DFT results

With DFT (r2SCAN), we obtain for Nb₂CSi [Pmmn] a volume of 14 Å³ per atom.
With DFT (PBE), we obtain for Cu (copper) (+1.5% biaxial strain parallel to (110)) a volume of 12 Å³ per atom. Experiment gives unstrained Cu (Fm-3m) a volume of 11.81 Å³/atom (diffraction).